Simulation summary

β-GaS (P63/mmc), sheet, 3 layers
functional: revPBE+D3(BJ)
VBM depth below vacuum: 5.77 eV
expt.: GaS (P63/mmc): ionisation energy = 6.5 eV (ultraviolet photoemission in ultrahigh vacuum)

rhombohedral SSb$_{2}$Te$_{2}$ (R3m), 2D sheet, 1L
functional: r2SCAN+D3(BJ)
remark: doubtful
VBM depth below vacuum: 5.86 eV

trigonal ordered In$_{0.5}$Ga$_{0.5}$P (P3m1), (11$\bar{2}$0) surface plane, d$_{slab}$ = 4.0 Å
functional: AM05
VBM depth below vacuum: 5.47 eV

Ga3PAs2 (P63mc), (10-10) surface, 10.2 Å film
functional: PBEsol
VBM depth below vacuum: 4.94 eV

cubic Cu$_{2}$O (Pn$\bar{3}$m), (111) surface plane, d$_{slab}$ = 7.4 Å
functional: PBEsol
VBM depth below vacuum: 4.91 eV
expt.: ionisation energy = 5.78 eV ((111) face, 90 K, 6 eV laser photoemission)

tetragonal ordered Cd$_{0.5}$Zn$_{0.5}$Te (I$\bar{4}$2d), (110) surface plane, d$_{slab}$ = 11.1 Å
functional: PBEsol
VBM depth below vacuum: 5.20 eV

Al2GeSiO7 (Cm), (010) surface, 3.9 Å film
functional: r²SCAN
remark: doubtful: the cell's symmetry or starting geometry may have kept it from a lower structure
VBM depth below vacuum: 5.96 eV

rhombohedral BiLi$_{2}$NbO$_{6}$ (R$\bar{3}$), (11$\bar{2}$0) surface plane, d$_{slab}$ = 5.3 Å
functional: PBE
VBM depth below vacuum: 6.74 eV

rhombohedral ordered Cd$_{0.5}$Zn$_{0.5}$Se$_{0.5}$Te$_{0.5}$ (R3m), (11$\bar{2}$0) surface plane, d$_{slab}$ = 15.3 Å
functional: revPBE+D3
VBM depth below vacuum: 5.29 eV

CaF2 (Pmc21), (010) surface, 8.3 Å film
functional: HSE06@PBE
VBM depth below vacuum: 9.71 eV
expt.: CaF2 (Fm-3m): ionisation energy = 11.96 eV (printed as work function, counted from valence band top)

orthorhombic GaNbO$_{4}$ (Cmmm), (010) surface plane, d$_{slab}$ = 10.0 Å
functional: PBEsol
VBM depth below vacuum: 7.25 eV

HfSSe (C2/m), sheet, 2 layers
functional: r2SCAN+D3(BJ)
VBM depth below vacuum: 6.16 eV

rhombohedral AlGaO$_{3}$ (R$\bar{3}$), (0001) surface plane, d$_{slab}$ = 8.9 Å
functional: HSE06@PBE
VBM depth below vacuum: 7.91 eV

HfSe$_{3}$, 2D sheet
functional: HSE06
VBM depth below vacuum: 5.68 eV

CaMg$_{2}$Sb$_{2}$, film, in (0001) orientation,, thickness ≈ 8 Å, Zn substituted for the outermost Mg
functional: PBEsol
VBM depth below vacuum: 5.10 eV

monoclinic ordered W$_{0.5}$Mo$_{0.5}$Se$_{2}$ (C2/m), 2D sheet, 1L
functional: LDA
VBM depth below vacuum: 5.67 eV

Pb5S3Se2 (Immm), (010) surface, 12.2 Å film
functional: r²SCAN
VBM depth below vacuum: 4.62 eV

rhombohedral ordered CdSe$_{0.2}$Te$_{0.8}$ (R3m), (11$\bar{2}$0) surface plane, d$_{slab}$ = 4.6 Å
functional: PBE
VBM depth below vacuum: 5.48 eV

CdI2-type PdTe$_{2}$, (10$\bar{1}$0) surface plane, d$_{slab}$ = 3.5 Å
functional: PBEsol
VBM depth below vacuum: 4.47 eV

Sn2BiSb3Te8 (Cm), sheet, 2 layers
functional: revPBE
VBM depth below vacuum: 4.69 eV

wurtzite ZnS (P63mc), (10-10) surface, 6.6 Å film
functional: HSE06@PBE
VBM depth below vacuum: 6.80 eV
expt.: ZnS (phase not stated): ionisation energy = 7.5 eV (photothreshold)

monoclinic ordered Zr$_{0.5}$Ti$_{0.5}$O$_{2}$ (C2/m), (100) surface plane, d$_{slab}$ = 10.1 Å
functional: PBEsol
VBM depth below vacuum: 6.03 eV

β-Ga2O3 (C2/m), (100) surface, 11.9 Å film
functional: PBEsol
VBM depth below vacuum: 7.07 eV

LaYO3 (P3m1), (11-20) surface, 7.6 Å film
functional: HSE06@PBE
VBM depth below vacuum: 5.36 eV

Ba2LaTaO6 (C2/m), (010) surface, 12.1 Å film
functional: r²SCAN
VBM depth below vacuum: 5.13 eV

NaLuO2 (I41/amd), (001) surface, 10.1 Å film
functional: PBE
VBM depth below vacuum: 4.34 eV

cubic C (Fd$\bar{3}$m), (110) surface plane, 20.1-Å-thick slab passivated with hydrogen
functional: HSE06@PBE
VBM depth below vacuum: 3.50 eV

trigonal Al$_{2}$NP (P3m1), (11$\bar{2}$0) surface plane, d$_{slab}$ = 10.5 Å
functional: revPBE+D3(BJ)
VBM depth below vacuum: 5.03 eV

rhombohedral ordered LiTa$_{0.5}$Nb$_{0.5}$O$_{3}$ (R$\bar{3}$), (11$\bar{2}$0) surface plane, d$_{slab}$ = 10.4 Å
functional: HSE06@PBE
remark: doubtful: the cells may differ in a second way, such as a distortion that only some of them made, so their differences needn't come from the stated change
VBM depth below vacuum: 8.02 eV

BeP$_{2}$Si, film, in (11$\bar{2}$0) orientation,, ca. 11 Å thick, in the ordered crystal's own setting, outermost P sites occupied by As
functional: HSE03
VBM depth below vacuum: 5.51 eV

monoclinic Al$_{2}$B$_{3}$N$_{5}$ (C2), (100) surface plane, d$_{slab}$ = 6.3 Å
functional: PBE
VBM depth below vacuum: 5.77 eV

monoclinic ordered In$_{0.5}$Ga$_{0.25}$Al$_{0.25}$N (Cm), (010) surface plane, d$_{slab}$ = 6.7 Å
functional: AM05
VBM depth below vacuum: 5.34 eV